At the GFN1-xTB (tight binding) level, Ge7Sn in P3m1 (under biaxial strain of +3% in the (0001) plane) shows a cell volume per atom of 26.2 Å³/atom.
According to r²SCAN, CdIn4As4Se in R3m has a cell volume per atom of 28.6 Å³/atom.
At the PET-OMAD-S (machine-learned potential) level, GeO2 in P3121 (at 6 GPa) shows a cell volume per atom of 11.9 Å³/atom. In experiments on GeO2 (P42/mnm) at ambient pressure, the volume is 9.23 Å³/atom (diffraction).
According to PET-OMat-S (machine-learned potential), Mo4RuCo in R-3m (at 6 GPa) has a cell volume per atom of 16.0 Å³/atom.
According to MACE-MPA-0 (machine-learned potential), KPt2S3 in R-3m has a cell volume per atom of 23.8 Å³/atom. Experiment gives KPt2S3 (R-3m) a volume of 22.63 Å³/atom (diffraction).
At the rVV10 level, L10 PdZn in P4/mmm shows a cell volume per atom of 14.8 Å³/atom. Experiment gives it a volume of 14.06 Å³/atom (diffraction).
At the PW91 level, rhombohedral Bi in R-3m (at 6 GPa) shows a cell volume per atom of 32.5 Å³/atom. Experimentally, Bi (R-3m) at ambient pressure has a volume of 34.99 Å³/atom (4 K, diffraction).
At the PET-OMat-S (machine-learned potential) level, WGeSi in I4mm (at 6 GPa) shows a cell volume per atom of 14.1 Å³/atom.
At the SevenNet-l3i5 (machine-learned potential) level, K4PbI6 in Pbam (uniaxial [001] strain of +2%) shows a cell volume per atom of 45.0 Å³/atom.
At the PET-OMAD-S+D3(BJ) (machine-learned potential) level, gamma-InSe in R3m (at 1.5 GPa) shows a cell volume per atom of 26.3 Å³/atom.
At the PET-OMat-S (machine-learned potential) level, La2NiGeO6 in P4/mmm shows a cell volume per atom of 11.9 Å³/atom.
According to MACE-MPA-0 (machine-learned potential), RbKAu2 in Fm-3m (at 2 GPa) has a cell volume per atom of 30.7 Å³/atom.